DFT results

When ordered Cd0.375Zn0.625S [P3m1, No. 156] (+1% [1-100] uniaxial strain) is calculated with SevenNet-l3i5 (machine-learned potential), the volume is 22.5 Å³/atom.
When WTiHfN3 [P3m1, No. 156] is calculated with DFT-PBEsol, the density of states within about 0.2 eV of the Fermi level is 0.481 states/eV per atom.
We ran PET-OMAD-S (machine-learned potential) on 4H-SiC and found that its volume is 10.4 Å³/atom. In the lab, SiC (24-layer polytype, R3m) shows a volume of 10.37 Å³/atom (diffraction).
We ran DFT-PBEsol on CdBaF2Cl2 [R-3m, No. 166] and found that its mean electron mass is 0.64 m_e.
When Sn6Cu5Au [P-3m1, No. 164] is calculated with DFT-r2SCAN, the volume is 19.3 Å³/atom.
When Co3AlB6O15 [R3] is calculated with PBE+U, the energy of formation is -2.41 eV/atom.
We ran DFT-PBEsol on NiCo2Ru [P4/mmm, No. 123] (remark: not the ground state) and found that its energy of formation is 0.12 eV/atom.
We ran DFT-PBE on AlTa [P4/mmm, No. 123] (+2% [001] uniaxial strain) and found that its calculated band gap is 0.00 eV. In the lab, unstrained AlTa (phase not stated) shows a band gap of 0 eV (metallic, no gap).
We ran SevenNet-l3i5+D3(BJ) (machine-learned potential) on Al3InN4 [Amm2] (Ima2 order) and found that its energy of formation is -1.07 eV/atom.
We ran DFT-PBE on AlSc2Y3N6 [P3m1, No. 156] (-1.2% [11-20] uniaxial strain) and found that its energy relative to the unstrained cell is 1.548 meV/atom and its uniaxial stress, positive in tension is -3.236 GPa.
We ran vdW-DF on Co3FeY2B4 [C222, No. 21] (+3.6% [001] uniaxial strain) and found that its density of states within about 0.2 eV of the Fermi level is 0.415 states/eV per atom, its energy relative to the unstrained cell is 13.04 meV/atom and its uniaxial stress, positive in tension is 9.426 GPa.
When ordered PbS0.5Se0.5 [R-3m, No. 166] is calculated with DFT-r2SCAN, the calculated band gap is 0.68 eV. Measurements on PbS0.5Se0.5 (alloy, Fm-3m) find a band gap of 0.33 eV (300 K).